[r2SCAN+rVV10] NiRh3Al8 in Pm-3m: volume = 16.0 A^3/atom
[MACE-MPA-0 (machine-learned potential)] monoclinic InGaBAlP4 in Pm, monoclinic, -3.6% uniaxial deformation along [001], cell otherwise fixed: strain energy per atom = 13.22 meV per atom, uniaxial stress σ (positive in tension) = -6.019 GPa
[PBEsol] hexagonal RbBaSb in P6_3/mmc, hexagonal: elastic stiffness constant C44 = 12.60 GPa, νH = 0.303, polycrystalline longitudinal elastic wave velocity vl = 2.708 km/s, transverse wave speed cT in a polycrystalline solid = 1.439 km/s, Debye temperature ΘD from the average sound velocity = 140.5 K
[PBEsol+DMFT] rhombohedral CdNiC2O6 in R-3, rhombohedral, (0001) biaxial strain, ε∥ = +2%, ε⊥ = 0: highest long-lived on-site d-electron moment in the paramagnetic (PM) phase = 1.891 Bohr magnetons, largest instantaneous d-shell magnetic moment = 1.920 Bohr magnetons
[GFN1-xTB (tight binding)] cubic boron arsenide, -3% strain applied along the [001] axis: strain energy per atom = 9.039 meV per atom, uniaxial stress σ (positive in tension) = -7.284 GPa
[PBEsol] monoclinic Cs2BaCd2Se4 in C2/m, monoclinic, +3.6% uniaxial deformation along [100], cell otherwise fixed: εs = 11.7
[PBEsol] tetragonal BaMgPt2Al in I-4m2, tetragonal (remark: without LO-TO splitting): maximum zone-center phonon frequency (no LO-TO splitting) = 294 1/cm
[PBEsol+D3(BJ)] tetragonal BaMg6Al2 in P4/mmm, tetragonal (remark: doubtful): DOS within ~0.2 eV of EF = 0.456 states/eV per atom
[PBEsol] tetragonal TiRhNi2 in I4/mmm, tetragonal: magnetization M = 0.18 μ_B/atom
[PET-OMAD-S (machine-learned potential)] orthorhombic AuInPd2 in Pmm2, orthorhombic: formation energy = -0.30 eV per atom
[PET-OMAD-S (machine-learned potential)] cubic LiZnSn in F-43m, cubic (remark: without LO-TO splitting): maximum zone-center phonon frequency (no LO-TO splitting) = 403 1/cm
[PBEsol] Li2HgSiSe4 in I-42m: relative permittivity εr (electronic contribution, averaged over directions) = 6.960, static refractive index n(0) averaged over directions = 2.638
[rMS-RPBEl] trigonal AlGaSi2O6 in P31m, trigonal: electron effective mass m* = 0.40 m_0
[vdW-DF-cx] 3R-molybdenum disulfide in R3m, rhombohedral (remark: without LO-TO splitting): maximum zone-center phonon frequency (no LO-TO splitting) = 464 1/cm [measured: MoS2 (P63/mmc): highest zone-centre phonon = 470 cm⁻¹ (300 K, infrared reflectivity)]
[HSE06] hexagonal BaMgCO3F2 in P6_3/m, hexagonal: calculated Eg = 7.78 eV
[PBEsol] WTi2SiC4 in P3m1: elastic stiffness constant C33 = 294.4 GPa, elastic stiffness constant C44 = 43.67 GPa, νH = 0.365, polycrystalline longitudinal elastic wave velocity vl = 6.775 km/s, transverse wave speed cT in a polycrystalline solid = 3.121 km/s, Debye temperature ΘD from the average sound velocity = 455.2 K